At the PET-OMat-S (machine-learned potential) level, Si6MoWCo4 [I4/mmm] shows a heat of formation of -0.2 eV per atom.
According to PBEsol, In2TeS [Pmn21] (uniaxially strained by +2% along [001]) (remark: doubtful: it relaxed to a cell whose proportions differ from the given one's by over 8%; without LO-TO splitting) has a maximum zone-center phonon frequency (no LO-TO splitting) of 269 1/cm.
In experiments on unstrained BeO (bromellite (wurtzite type), P63mc), the refractive index is 1.719 (at 589 nm). In experiments on unstrained BeO (wurtzite, P63mc), the electronic permittivity is 2.95. According to SG4, bromellite (BeO) (under uniaxial strain of +2% in the [1-100] direction, other dimensions fixed) has a wavenumber of the lowest-lying optical phonon at the Brillouin zone centre (negative if imaginary) of 321.3 1/cm, a direction-averaged optical dielectric constant of 3.146 and a directionally averaged long-wavelength refractive index of 1.774.
At the HSE06 level, Pb3SiGe4 [R3m] shows a mean atomic volume of 28 A^3/atom.
Measurements on SnSSe (alloy, P-3m1) find a band gap of 1.59 eV (nanostructure, diffuse reflectance). At the HSE06+D3(BJ) level, SnSSe [Pmn21] shows a theoretical E_gap of 1.4 eV.
At the PBEsol level, wolframite-type ScNbO4 [P2/c] shows a heat of formation of -3.2 eV per atom.
At the rev-vdW-DF2 level, PtSe2Br6 [P-1] shows a compression modulus of 13 GPa.
According to optB86b-vdW, Rh3Ru [Pm-3m] has a wavenumber of the lowest-lying optical phonon at the Brillouin zone centre (negative if imaginary) of 174.3 1/cm.
At the r2SCAN level, Au3Zn2Al [Cmmm] (at a pressure of 2.5 GPa) (remark: without LO-TO splitting) shows a maximum zone-center phonon frequency (no LO-TO splitting) of 261 1/cm.
According to r²SCAN+rVV10, TiPtS3Te [P3m1] has a wavenumber of the lowest-lying optical phonon at the Brillouin zone centre (negative if imaginary) of 25.12 1/cm.
According to RS-DDH, InAl3P2Sb2 [Cm] (+2% biaxial strain in the (001) plane, other dimensions held) has a theoretical E_gap of 1.5 eV.
At the rVV10 level, In2Te5(I) (remark: doubtful) shows a mh* (harmonic average over directions) of 0.934 m0.
According to rigid-ion Morse (force field), Mg4ZnO5 [Immm] (biaxially strained by -3% in the (010) plane) has a strain energy of 20.17 meV/atom and an average in-plane normal stress (+ tensile, − compressive) of -12.34 GPa.
At the r²SCAN+D3(BJ) level, Rb3AlGa2Bi3H3 [R3] (remark: doubtful: it includes the strain energy of another functional's geometry) shows a heat of formation of -0.4 eV per atom.
In experiments on Mo (Im-3m), the product of resistivity and mean free path is 7.7 10⁻¹⁶ Ω m² (film, 295 K, by Fuchs' model, Fuchs-Sondheimer fit of resistivity against thickness). In experiments on unstrained Mo (Im-3m), the plasma energy is 7.2 eV (295 K, Drude fit). At the LDA level, Mo (uniaxially strained by -1% along [110]) shows a density of states within about 0.2 eV of the Fermi energy of 0.624 states/eV per atom, an average Fermi velocity of 8.159 10⁵ m/s, a Drude plasma energy ħω_p averaged over directions of 9.116 eV, a product of resistivity and electron mean free path, averaged over directions of 5.630 10⁻¹⁶ Ω m², a strain energy of 1.614 meV/atom and an axial stress under uniaxial loading (tensile positive) of -3.188 GPa.
At the PBE0 level, Li2LaAlO4 [I-42m] (biaxially strained by +1.6% in the (110) plane) shows a theoretical minimum vertical band gap of 7.359 eV.
At the optB86b-vdW level, ZrTa2Hf3 [P4/mmm] shows a density of states within about 0.2 eV of the Fermi energy of 1.741 states/eV per atom.
At the PBEsol level, Mg2PbS3 [P-3m1] shows a mh* (harmonic average over directions) of 0.394 m0, a G_VRH of 40.95 GPa, an E_VRH of 103.1 GPa, an elastic constant C11 of 116.3 GPa and an elastic constant C12 of 42.90 GPa.
According to MVS, RbNaMgO2 [C2/c] has a theoretical minimum vertical band gap of 3.874 eV.
According to MS1, TaW2N3 [P63mc] (remark: doubtful: it includes the strain energy of another functional's geometry) has a heat of formation of -0.1 eV per atom.
According to PBEsol, CuSiAsSe [R3m] has an elastic constant C33 of 149.4 GPa, an elastic constant C44 of 33.76 GPa, a polycrystalline Poisson's ratio ν (Hill average) of 0.321, a polycrystalline longitudinal sound velocity of 4.928 km s⁻¹, a polycrystalline shear wave velocity of 2.528 km s⁻¹ and a ΘD (elastic) of 308.6 K.
At the WC level, WTiSi3C5 [P3m1] shows a density of states within about 0.2 eV of the Fermi energy of 0.336 states/eV per atom.
According to HSE06, Na2Mg2Si2O7 [P-31m] has a mass density of 3.135 g/cm3, a ⟨dNN⟩ of 1.855 Å, a cell parameter a of 5.001 Å, a unit cell dimension c of 6.426 Å and a mean distance between the sodium site and the 20 closest atoms of 2.974 Å.
According to PET-OMat-S (machine-learned potential), In2B3N5 [I-4m2] (at a pressure of 2 GPa) (remark: without LO-TO splitting) has a maximum zone-center phonon frequency (no LO-TO splitting) of 1027 1/cm.
At the HISS level, AlGa3Te4 [Pm-3m] shows a density of states within about 0.4 eV of the Fermi energy of 0.339 states/eV per atom.
According to r2SCAN, NbIr7 [Fm-3m] has a mean atomic volume of 15 A^3/atom.
When unstrained Ag2CdSiS4 (Pmn21) is measured, the band gap is 2.56 eV (powder, diffuse reflectance). According to v2-sregTM, wurtz-stannite Ag2CdSiS4 (biaxially strained by +1.2% in the (010) plane) has a theoretical minimum vertical band gap of 1.255 eV.
At the MACE-MPA-0 (machine-learned potential) level, CuGa3P2Se2 [P-4m2] shows a wavenumber of the lowest-lying optical phonon at the Brillouin zone centre (negative if imaginary) of 55.14 1/cm.
At the r2SCAN level, PdNiSn4 [P4/mmm] (at 6 GPa) (remark: without LO-TO splitting) shows a maximum zone-center phonon frequency (no LO-TO splitting) of 197 1/cm.
At the BLYP level, NaHf2N3 [P-3m1] ((0001)-plane biaxial strain: +1%, cell clamped out of plane) (remark: without LO-TO splitting) shows a maximum zone-center phonon frequency (no LO-TO splitting) of 604 1/cm.
According to r²SCAN+D3(BJ)-ATM, GeBiTe3 [R-3] (remark: doubtful) has a direction-averaged optical dielectric constant of 14.39 and a directionally averaged long-wavelength refractive index of 3.793.
At the r2SCAN level, AgAlSiTeSe3 [P1] shows a mass density of 4.734 g/cm3, a ⟨dNN⟩ of 2.399 Å, a cell parameter a of 5.847 Å, a unit cell dimension b of 6.011 Å, a unit cell dimension c of 6.635 Å and a Te–neighbour distance averaged over the 3 closest atoms of 2.637 Å.